Computed values

## iron(II) metasilicate in P-1
r²SCAN+U results
average volume per atom: 9.2 Å3/atom
observed: FeSiO3 (Pbca): volume 10.94 Å³/atom (297 K, diffraction)